DFT results

DFT-PBE gives Se substituting for Te (next to 2 Mo and 1 Re) in MoReS2Te2 (space group Imm2) (1 in 8) a lattice constant a of 7.123 Å, a lattice constant b of 7.282 Å, a lattice constant c of 10.21 Å, a mean distance from the doped site to its 3 nearest neighbours of 2.728 Å and a change in volume per atom of -1.519 %. DFT-PBEsol gives a neutral Al vacancy in InAlN2 (space group P3m1) (36-atom cell) a mean outward shift of the defect site's first shell of neighbours of 0.356 Å and a largest shift of a host atom of 0.398 Å. MACE-MPA-0+D3(BJ) (machine-learned potential) predicts that ordered Sn0.5Si0.5O2 (space group Cmmm) has a bulk modulus of 238 GPa. r2SCAN+D3(BJ) predicts that BiSbSeTe2 (space group P2/m) has a lattice constant a of 7.369 Å, a lattice constant b of 4.246 Å, a lattice constant c of 10.50 Å, a density of 6.910 g/cm³, a mean distance to the nearest neighbour of 3.001 Å and a β of the conventional cell of 103.5 °. DFT-PBEsol gives chalcopyrite magnesium silicon arsenide (space group I-42d) a theoretical widest gap near the Fermi level of 1.060 eV and a theoretical gap between filled and empty levels of 1.060 eV. In the lab, it shows a band gap of 1.83 eV. DFT-PBE predicts that Pb2SnS2Se (space group P3m1) has a formation energy of -0.50 eV/atom. PET-OMat-S+D3(BJ) (machine-learned potential) predicts that a neutral native antimony interstitial in Ga3PAsSb (space group Imm2) (30-atom cell, from the pure elements) has a formation energy of 2.88 eV. PBE+D3(BJ) predicts that a sheet of SnGeBi2Sb2Se8 (remark: doubtful) has a work function of 5.46 eV. DFT-PBEsol predicts that Sc5InN6 (space group C2/m) has a hole mass (harmonic mean over directions) of 0.475 m_e, a shear modulus (Hill average) of 144.6 GPa and a Young's modulus (Hill average) of 351.8 GPa. DFT-PBEsol gives the (010) surface of SnSi2Ge3 (space group Imm2) (12.1 Å film, hydrogen-capped) an ionization energy of 4.18 eV. DFT-PBEsol gives a neutral Se vacancy (6-fold site) in a sheet of GeSb2Se2Te2 (28-atom cell) (remark: doubtful) an ionization energy of 5.69 eV. DFT (LDA) gives Y2LuScTa4O16 (space group C2) a hole mass (harmonic mean over directions) of 1.934 m_e and an energy of mixing from YScTa2O8 and YLuTa2O8 in the C2 structure of 1.148 meV/atom. DFT-PBE gives the (11-20) surface of hexagonal close-packed platinum (8.3 Å film) a mean distance to the nearest neighbour of 2.633 Å, a distance between the film's outermost nuclei of 6.591 Å and a shortest distance between two atoms of 2.620 Å. PET-OMAD-S (machine-learned potential) gives a neutral In-on-Sb antisite in InAlAsSb (space group Pmm2) (32-atom cell, from the pure elements) a formation energy of 1.55 eV. DFT (r2SCAN) predicts that Nb substituting for Ti in TiO2-II (space group Pbcn) (25% Nb) has a net spin moment of the cell of 1 μB and a largest spin moment on one atom of 0.270 μB. HSE06@PBE gives a film, in (11-20) orientation, of CsBiF6 (cesium hexafluorobismuthate) (about 8 Å thick, with Cl for the outermost F) an electron affinity of 5.73 eV. DFT-PBEsol gives a neutral missing yttrium atom in LaYAl2O6 (space group R32) (40-atom cell, from the pure elements) a formation energy of 12.14 eV. PBE0@PBE predicts that LiSbO2 (space group P4mm) (remark: doubtful: the step to a band edge, which was taken from another method's bands, may not hold here) has a theoretical smallest direct gap of 2.727 eV. PET-OMat-S (machine-learned potential) gives Si5C3Ge2 (space group Imm2) a formation energy of 0.19 eV/atom. DFT-PBE predicts that P substituting for Se in 1T-HfSe2 (space group P-3m1) (25% P) has a theoretical gap between filled and empty levels of 0.000 eV. DFT-PBEsol gives the (110) surface of LaSb2 (space group Cmce) (6.6 Å film) a mean distance to the nearest neighbour of 3.036 Å, a distance between the film's outermost nuclei of 6.169 Å and a shortest distance between two atoms of 2.864 Å. DFT (LDA) gives Cd substituting for In (site 3 of 3) in ScIn3O6 (space group R3) (1 in 12) a lattice constant a of 5.425 Å, a lattice constant c of 14.38 Å, a mean distance from the doped site to its 6 nearest neighbours of 2.249 Å and a change in volume per atom of 0.426 %. DFT-PBE gives the (110) surface of MgCuSn (space group F-43m) (11.0 Å film) a work function of 4.20 eV. PET-OMat-S (machine-learned potential) predicts that Al substituting for Ga in Ta3Ga2 (space group P4/mbm) (1 in 12) has a substitution energy of 0.12 eV.